First-principles data

| Formula | Space group | Case | Theory | Result | measured |
|---|---|---|---|---|---|
| Fe1 La1 O3 | R-3c | at 8 GPa | DFT (PBEsol) | V/N 10.7 Å3/atom | Fe1 La1 O3 (Pnma) at ambient pressure: volume 12.10 Å³/atom (50 K, diffraction) |
| 15R-ZnS | R3m | -0.5% uniaxial strain along [1-100] | SevenNet-0 (machine-learned potential) | strain energy per atom 0.137 meV atom⁻¹; applied uniaxial stress (σ > 0 for tension) -0.429 GPa | - |
| Ir1 P1 S1 | Pmn2₁ | - | DFT-LDA | ΔHf -0.88 eV per atom | - |
| Ba2 Nb1 O6 Ti1 | P4/mmm | +2% biaxial strain in the (001) plane | PET-OMat-S (machine-learned potential) | V/N 14.1 Å3/atom | - |